DFT results

WC gives HfAlC2 [P4/mmm] (+2.4% uniaxial strain along [001]) a cell volume per atom of 11.5 Å3/atom.
rVV10 gives ClF [P21/c] a cell volume per atom of 18.4 Å3/atom.
PET-OMAD-S+D3(BJ) (machine-learned potential) predicts that monoclinic MgZn$_3$W$_4$O$_{16}$ [No. 3] has a cell volume per atom of 10.8 Å3/atom.
r²SCAN+SOC predicts that orthorhombic Sr$_2$Zn$_4$GaSnGe$_2$ [No. 38] has a cell volume per atom of 21.2 Å3/atom.
hybrid DFT (HSE06) predicts that trigonal ZnAsSe [No. 164] has a cell volume per atom of 27.8 Å3/atom.
optB88-vdW gives C11b Cr2Al [I4/mmm] (-0.8% biaxial strain in the (110) plane) a cell volume per atom of 12.4 Å3/atom.
DFT (PBEsol) gives orthorhombic VRu$_5$ [No. 65] a cell volume per atom of 13.3 Å3/atom.
MACE-MPA-0 (machine-learned potential) gives Cs2Ag2TiSe4 [C222] a cell volume per atom of 32.2 Å3/atom.
rev-vdW-DF2 predicts that Na3N [Pm-3m] has a cell volume per atom of 26.7 Å3/atom. Experimentally, it has a volume of 26.37 Å³/atom (293 K, diffraction).
rev-vdW-DF2 predicts that rhombohedral Ti$_2$In$_2$N [No. 166] has a cell volume per atom of 16.7 Å3/atom.
DFT (PBEsol) predicts that monoclinic strontium superoxide (SrO$_4$) [No. 10] has a cell volume per atom of 14.7 Å3/atom.
hybrid DFT (HSE06) predicts that hexagonal TaNb$_5$N$_6$ [No. 174] has a cell volume per atom of 11.2 Å3/atom.
DFT (r2SCAN) predicts that orthorhombic Rh$_2$Pt [No. 71] has a cell volume per atom of 14.2 Å3/atom.
PET-MAD-S 1.6 (machine-learned potential) predicts that orthorhombic SrCaSn [No. 62] has a cell volume per atom of 35.1 Å3/atom. Measurements on it find a volume of 35.12 Å³/atom (diffraction).
WC gives tetragonal MgZnO$_2$ [No. 141] ([001] axis strained uniaxially by -2.4%) a cell volume per atom of 9.5 Å3/atom.
r²SCAN+D3(BJ)-ATM predicts that monoclinic La$_4$S$_2$TeSeH$_4$ [No. 12] has a cell volume per atom of 19.5 Å3/atom.
DFT (r2SCAN) predicts that chalcopyrite CuAlSe2 [I-42d] (+2% biaxial strain in the (100) plane) has a cell volume per atom of 21.9 Å3/atom. Experiment gives unstrained CuAlSe2 (I-42d) a volume of 21.54 Å³/atom (diffraction).
MACE-MPA-0 (machine-learned potential) predicts that BaNi2Si2N [I4/mmm] has a cell volume per atom of 16.0 Å3/atom.
r²SCAN+SOC gives tetragonal SrYSn$_4$ [No. 119] a cell volume per atom of 30.6 Å3/atom.
hybrid DFT (HSE06) gives IrSn [Cmcm] a cell volume per atom of 19.2 Å3/atom. In the lab, IrSn (P63/mmc) shows a volume of 19.05 Å³/atom (diffraction).
DFT (PBEsol) gives TiCoAl [I4mm] a cell volume per atom of 13.3 Å3/atom.
hybrid DFT (HSE06) predicts that Gd2Si2O7 [C2/m] (-0.75% biaxial strain in the (100) plane) has a cell volume per atom of 13.4 Å3/atom. Experimentally, unstrained Gd2Si2O7 (P-1) has a volume of 12.29 Å³/atom (diffraction).
DFT (PBEsol) gives tetragonal Pd$_2$InGa [No. 123] a cell volume per atom of 15.8 Å3/atom.
DFT (r2SCAN) predicts that Hg8S6TeSe [Pm] has a cell volume per atom of 27.5 Å3/atom.